Simulation summary

Calculations on Fe(110) on top of In2O3(110) (bixbyite structure) with r2SCAN+rVV10 with HSE06 band edges yield an electron barrier of -0.425 eV. With r2SCAN+rVV10, we obtain for Fm-3m MnO(100) on F-43m GaN(110), fit 2 a work of separation of 1.86 J/m², a shortest distance across of 2.04 Å and an interface dipole of -1.52 eV. With r2SCAN+rVV10, we obtain for a tetragonal HfO2(001)/BaO(100) stack a work of separation of 0.377 J/m², a shortest distance across of 2.89 Å and an interface dipole of 0.553 eV. Calculations on a trigonal La2O3(01-11)/hexagonal CdS(10-10) stack with r2SCAN+rVV10 yield a work of separation of 0.739 J/m², a shortest distance across of 2.18 Å and an interface dipole of -1.46 eV. With r2SCAN+rVV10 with HSE06 band edges, we obtain for an IrO2(110) contact to GaSe monolayer (remark: this method failed a lab check: a barrier's change between two contacts, against spectra) an electron barrier of 2.32 eV and a hole barrier of 0.671 eV. Calculations on Fm-3m LiF(100) on Fm-3m LiH(100) with r2SCAN+rVV10 with HSE06 band edges yield a valence offset (film less substrate) of -4.89 eV and a conduction offset (film less substrate) of 3.00 eV. Calculations on BaLaFe2O5 (P4/mmm) with DFT (r2SCAN) yield a strain at the best match to Fe(001) that keeps its symmetry of 2.1 %, a smallest cell that fits Fe(001) within 2% of 140 Å², a strain at the best simple match to Fe(001) that keeps its symmetry of 2.1 % and a strain at the best simple match to Fe(001) of 2.1 %. With DFT (r2SCAN), we obtain for Ru on GaP(110) an interface energy of 1.06 J/m². With r2SCAN+rVV10, we obtain for a GaAs(100)/c-BN(100) stack a work of separation of 2.17 J/m², a shortest distance across of 1.89 Å and an interface dipole of -1.28 eV. With r2SCAN+rVV10, we obtain for a RbSmS2(0001)/GdVO4(100) stack a work of separation of 0.268 J/m², a shortest distance across of 2.85 Å and an interface dipole of -2.53 eV. Calculations on a Ba2ZrO4(110)/trigonal SiO2(10-10) stack with r2SCAN+rVV10 yield a shortest distance across of 1.62 Å. Calculations on the KF(100)/SrBr2(001) heterojunction with r2SCAN+rVV10 with HSE06 band edges yield a valence offset (film less substrate) of -2.21 eV and a conduction offset (film less substrate) of 0.681 eV. Calculations on Fm-3m Al(110) on Pnma NdScO3(100) with r2SCAN+rVV10 yield a shortest distance across of 1.78 Å and an interface dipole of 1.12 eV. With r2SCAN+rVV10, we obtain for a BaAgSb(0001)/InP(111)B stack a work of separation of 1.27 J/m², a shortest distance across of 2.85 Å and an interface dipole of -2.94 eV. Calculations on C2/c ZnSiO3(110) on R-3c AlF3(01-12) with r2SCAN+rVV10 with HSE06 band edges yield a valence offset (film less substrate) of 2.47 eV and a conduction offset (film less substrate) of -2.72 eV. Calculations on Sc3InO (P6_3/mmc) with DFT (r2SCAN) yield an energy given off on taking up solid Mg of 0.00 eV per Mg atom and a mass that the first step takes up as Mg of 0.0 %. Calculations on Ca4PtPb3 (P4/mmm) with DFT (r2SCAN) yield a volume of 27.2 Å³/atom. With r2SCAN+rVV10 with HSE06 band edges, we obtain for the hexagonal BN(0001)/HfS2(0001) heterojunction a valence offset (film less substrate) of 0.470 eV and a conduction offset (film less substrate) of 4.14 eV. With r2SCAN+rVV10, we obtain for beta-Si3N4 (P6_3/m) a volume of 10.4 Å³/atom. As measured, it has a volume of 10.39 Å³/atom (150 K, diffraction). Calculations on the LiCl(100)/RbLaSe2(11-20) heterojunction with r2SCAN+rVV10 with HSE06 band edges yield a valence offset (film less substrate) of -2.65 eV and a conduction offset (film less substrate) of 2.37 eV. Calculations on Mn4Fe10AlB4 (P-4m2) with DFT (r2SCAN) yield a density of 7.24 g/cm³, an energy above competing phases of 66 meV/atom, a cohesive energy of 4.80 eV/atom and a states at Fermi level of 0.53 per eV per atom. Calculations on the WS2(0001)/cubic CdS(111)A heterojunction with r2SCAN+rVV10 with HSE06 band edges yield a valence offset (film less substrate) of 0.215 eV and a conduction offset (film less substrate) of -0.392 eV. With DFT (r2SCAN), we obtain for ZrTaN2 (P6_3/mmc) a net magnetic moment of 0.00 μB/atom. With HSE06 + spin-orbit coupling, we obtain for the junction between HgxCd1−xTe (x = 0.6875) and CdxMg1−xTe (x = 0.875) (substrate: CdTe(001)) an electron barrier from the first layer into the second of 0.938 eV, a hole barrier from the first layer into the second of 0.407 eV, a theoretical first layer's gap of 0.105 eV and a theoretical second layer's gap of 1.45 eV.